| Compound | Space group | Case | experiment | Theory | Remark | Result |
|---|---|---|---|---|---|---|
| tetragonal KBiSn2O6 | P4mm, no. 99 | - | - | DFT-PBEsol | doubtful | harmonic mean of the directional hole effective masses 1.855 mₑ |
| W2S3Se | Pm | - | - | rVV10 | - | volume per atom 19 A^3/atom |
| TaPt2 | Cmcm | -1.5% uniaxial strain along [100] | unstrained TaPt2 (Cmcm): volume = 15.90 Å³/atom (diffraction) | optB88-vdW | - | volume per atom 16 A^3/atom |
| monoclinic InGa3NAs3 | Pm, no. 6 | +3% biaxial strain parallel to (010), zero out-of-plane strain | - | SevenNet-0 (machine-learned potential) | - | energy relative to the unstrained structure 13.29 meV per atom; average of the two in-plane principal stresses (tension taken as positive) 3.061 GPa |
| tetragonal MgHgTe2 | P-4m2, no. 115 | - | - | PET-OMat-S+D3(BJ) (machine-learned potential) | - | lowest Γ-point phonon frequency excluding acoustic modes (imaginary reported as negative) 23.51 cm^-1 |
| ZnTiF6 | Fm-3m | - | - | SevenNet-0+D3(BJ) (machine-learned potential) | - | longitudinal acoustic velocity (polycrystalline average) 6.305 km/s; transverse acoustic velocity v_T in polycrystalline form 3.140 km/s; Debye temperature Θ_D from the average sound velocity 425.1 K |
| CrB-type HfNi | - | - | - | PET-OMAD-S (machine-learned potential) | - | K_0 146 GPa |
| rhombohedral Y2PbSnO6 | R-3, no. 148 | - | - | DFT-PBEsol | - | C33 157.8 GPa; C44 42.11 GPa; Poisson's ratio (Voigt–Reuss–Hill average) 0.305; longitudinal acoustic velocity (polycrystalline average) 5.254 km/s; transverse acoustic velocity v_T in polycrystalline form 2.780 km/s; Debye temperature Θ_D from the average sound velocity 373.1 K |
| tetragonal Ti4Fe | I4/m, no. 87 | - | - | EAM (force field) | - | K_0 118 GPa |
| cubic Sc6SnSiO2 | Fm-3m, no. 225 | - | - | DFT-PBEsol | - | longitudinal acoustic velocity (polycrystalline average) 6.167 km/s; transverse acoustic velocity v_T in polycrystalline form 3.115 km/s; Debye temperature Θ_D from the average sound velocity 410.4 K |
| orthorhombic Mg2Pd2Sn | Immm, no. 71 | - | - | DFT-PBEsol | - | volume per atom 18 A^3/atom |
| tetragonal gallium phosphate | I-4, no. 82 | [110] axis strained uniaxially by +0.5% | unstrained GaPO4 (P3121): volume = 12.60 Å³/atom (173 K, diffraction) | PBEsol+D3 | - | volume per atom 14 A^3/atom |
| rhombohedral CaHgO2 | R-3m, no. 166 | - | - | DFT (r2SCAN) | - | calculated density 6.483 g cm⁻³; average nearest-neighbor distance 2.081 Å; a-axis lattice constant 3.586 Å; c-axis lattice parameter 18.82 Å; mean bond length between the Ca site and its 6 nearest neighbours 2.369 Å |
| double perovskite Ba2ScSbO6 | - | (001) plane strained biaxially by +2.25% | - | DFT-PBEsol | - | lowest Γ-point phonon frequency excluding acoustic modes (imaginary reported as negative) 84.54 cm^-1; mean high-frequency relative permittivity 4.631; polarization-averaged long-wavelength refractive index 2.152; birefringence Δn (n_e − n_o) 0.009 |
| hexagonal CdYAl | P6_3/mmc, no. 194 | - | - | hybrid DFT (HSE06) | - | C33 89.59 GPa; C44 55.81 GPa; Poisson's ratio (Voigt–Reuss–Hill average) 0.200; longitudinal acoustic velocity (polycrystalline average) 4.956 km/s; transverse acoustic velocity v_T in polycrystalline form 3.034 km/s; Debye temperature Θ_D from the average sound velocity 350.4 K |
| orthorhombic SrLuAgSe3 | Cmcm, no. 63 | - | - | DFT-PBEsol | - | formation energy from the elements -1.5 eV/atom |
| tetragonal Li3SbTe4 | I-42m, no. 121 | - | - | B1WC | - | calculated band gap E_g 1.6 eV |
| orthorhombic La4Cu2AuGe | Pmm2, no. 25 | - | - | DFT (r2SCAN) | - | calculated band gap E_g 0.0 eV |
| monoclinic scandium(III) selenide | P2_1/m, no. 11 | - | - | DFT-PBEsol | - | transverse acoustic velocity v_T in polycrystalline form 2.340 km/s; Debye temperature Θ_D from the average sound velocity 269.3 K |
| monoclinic Cu2CdSnSTe3 | Cm, no. 8 | P = 0.5 GPa | - | MACE-MPA-0 (machine-learned potential) | - | volume per atom 28 A^3/atom |
| monoclinic K2H2S | C2/c, no. 15 | - | - | DFT (r2SCAN) | - | a-axis lattice constant 9.245 Å; b lattice parameter 5.220 Å; c-axis lattice parameter 9.110 Å; calculated density 1.817 g cm⁻³; average nearest-neighbor distance 2.140 Å; ∠(a, c) of the conventional cell 111.0 ° |
| CoNiAl2 | Cm | - | - | DFT (r2SCAN) | - | electron-phonon resistivity at 300 K 15 uOhm cm |
| tetragonal Sr4PbS5 | I4/mmm, no. 139 | - | - | PET-OMAD-S (machine-learned potential) | - | K_0 52 GPa |
| Ba2MgO3 | Immm | - | - | BEEF-vdW | - | lowest Γ-point phonon frequency excluding acoustic modes (imaginary reported as negative) -221.7 cm^-1 |